First-principles data

Within SevenNet-l3i5 (machine-learned potential), Cs2KRbAu2P2 (Pm) (at 2 GPa) is found to have a lowest optical phonon at the zone centre (negative if imaginary) of 45.82 cm⁻¹.
SrAu5 (F-43m) was studied in HSE06 hybrid DFT, where its lowest optical phonon at the zone centre (negative if imaginary) equals 36.30 cm⁻¹.
Within HSE06 hybrid DFT, FePdP (P4/nmm) (remark: doubtful) is found to have an elastic constant C11 of 187.2 GPa, an elastic constant C12 of 119.5 GPa, an elastic constant C13 of 84.00 GPa, an elastic constant C33 of 243.0 GPa and an elastic constant C44 of 28.94 GPa.
Within DFT (PBEsol), K$_3$RbPd$_2$H$_4$ (Amm2) is found to have a longitudinal speed of sound in a polycrystal of 3.051 km/s, a transverse speed of sound in a polycrystal of 1.713 km/s and an elastic Debye temperature of 206.3 K.
ordered TaGe$_{0.75}$Sn$_{0.25}$ (Pm) was studied in optB88-vdW, where its volume equals 19.4 Å³/atom.
Within HISS, Cu$_2$SiTe$_3$ (Cmc2$_1$) is found to have a computed band gap of 1.02 eV.
MgAl2GeN4 (I-42m) (-1.5% biaxial strain in the (100) plane) was studied in AM05, where its computed band gap equals 3.33 eV.
Within DFT (PBEsol), Al$_3$BP$_3$Sb (Amm2) is found to have a lowest optical phonon at the zone centre (negative if imaginary) of 81.33 cm⁻¹.
CdSn$_2$As$_2$ (R$\bar{3}$m) (under +1.5% shear between [11$\bar{2}$0] and [1$\bar{1}$00]) was studied in r2SCAN meta-GGA, where its lowest optical phonon at the zone centre (negative if imaginary) equals 60.09 cm⁻¹.
Within DFT (PBEsol), triclinic Rb₂SeSO₅ (P1, no. 1) (remark: without LO-TO splitting) is found to have a highest zone-center phonon frequency of 1083 cm-1.
GaB$_3$P$_4$ (Cm) was studied in r2SCAN meta-GGA, where its density equals 3.438 g/cm³, its mean distance to the nearest neighbour equals 2.020 Å, its lattice constant a equals 12.57 Å, its lattice constant b equals 3.335 Å, its lattice constant c equals 5.856 Å and its β of the conventional cell equals 117.2 °.
Ga3Sb3Te4Se2 (P-1) was studied in r2SCAN meta-GGA, where its formation energy equals -0.15 eV/atom.
ordered In$_{0.5}$Al$_{0.5}$S (Cm) was studied in DFT-LDA, where its formation energy equals -0.91 eV/atom.
Ti$_4$Ta$_4$Se$_3$S (I4mm) was studied in rVV10, where its bulk modulus equals 68 GPa.
LiAg$_3$ (Pm$\bar{3}$m) was studied in DFT (PBEsol), where its lowest optical phonon at the zone centre (negative if imaginary) equals 112.8 cm⁻¹.
Within DFT (PBEsol), ordered Mg$_{0.5}$Zn$_{0.5}$Lu (Fm$\bar{3}$m) is found to have a lowest optical phonon at the zone centre (negative if imaginary) of 102.9 cm⁻¹, an electron-phonon coupling constant λ of 0.393 and an electrons' mean free path at 300 K of 3.637 nm.
Ba$_3$SrN$_4$Br$_2$ (P1) (at the lattice parameters of Ba$_3$SrN$_4$I$_2$) was studied in DFT-LDA, where its density of states within about 0.2 eV of the Fermi level equals 0.472 states/eV per atom.
Hf$_4$SnPbAs$_6$ (I$\bar{4}$2m) was studied in r2SCAN meta-GGA (remark: without LO-TO splitting), where its highest zone-center phonon frequency equals 232 cm-1.
Within MACE-MPA-0+D3(BJ) (machine-learned potential), InGa$_5$N$_6$ (P3m1) is found to have a lowest optical phonon at the zone centre (negative if imaginary) of 59.32 cm⁻¹.
Cd$_3$HgZn$_2$Te$_5$Se (Cm) was studied in PET-OMat-S (machine-learned potential), where its transverse speed of sound in a polycrystal equals 1.667 km/s and its elastic Debye temperature equals 173.2 K.
Within PET-OMAD-S (machine-learned potential), La$_2$SSe$_2$ (Immm) is found to have a shear modulus (Hill average) of 13.23 GPa, a Young's modulus (Hill average) of 36.31 GPa, a Poisson's ratio (Hill average) of 0.372, a longitudinal speed of sound in a polycrystal of 3.720 km/s, a transverse speed of sound in a polycrystal of 1.679 km/s and an elastic Debye temperature of 175.6 K.
Within DFT-LDA, Cd2PbS2Te (I-4m2) is found to have a formation energy of -0.41 eV/atom.
AuAgIn$_2$ (Pm) was studied in HSE06 hybrid DFT, where its computed band gap equals 0.00 eV.
Within HISS, MgRh$_2$Al (P4/mmm) is found to have a volume of 13.7 Å³/atom.
Within PET-MAD-S 1.6+D3(BJ) (machine-learned potential), ZrTiSi$_2$O$_8$ (I$\bar{4}$m2) is found to have a volume of 10.3 Å³/atom.
Within r²SCAN+D3(BJ)-ATM, triclinic CaGe$_2$O$_5$ ((100) biaxial strain, ε = +2%) is found to have a computed smallest direct gap of 3.217 eV.
AgCu2SbSe4 (I-42m) was studied in HSE06 hybrid DFT (remark: doubtful: it includes the strain energy of another functional's geometry), where its formation energy equals -0.25 eV/atom.
Within HSE06+D3, NS (P2$_1$/c) (under an applied pressure of 1.5 GPa) (remark: doubtful: a label or description may not fit the structure that was computed) is found to have a lattice constant a of 4.351 Å, a lattice constant b of 4.609 Å and a lattice constant c of 6.971 Å. In the lab, NS (P21/c) shows a = 4.153, b = 4.439, c = 7.637 Å (295 K, on the paper's own axes).
Within r2SCAN meta-GGA, Al$_7$PSb$_6$ (I$\bar{4}$m2) is found to have a formation energy of -0.30 eV/atom.
Sc$_2$SnO (R$\bar{3}$m) was studied in SevenNet-0 (machine-learned potential), where its elastic constant C44 equals 48.81 GPa, its Poisson's ratio (Hill average) equals 0.359, its longitudinal speed of sound in a polycrystal equals 5.747 km/s, its transverse speed of sound in a polycrystal equals 2.698 km/s and its elastic Debye temperature equals 351.6 K.
Within HISS+SOC, ordered InP$_{0.2}$As$_{0.8}$ (Imm2) is found to have a volume of 27.3 Å³/atom.
Within r2SCAN meta-GGA, Pd$_4$InGa$_3$Sn$_4$ (P$\bar{4}$3m) is found to have a density of states within about 0.4 eV of the Fermi level of 0.352 states/eV per atom, a highest zone-centre vibration of the computed cell of 188.6 cm⁻¹ and an energy of mixing from PdInSn and PdGaSn in the F-43m structure of 7.199 meV/atom.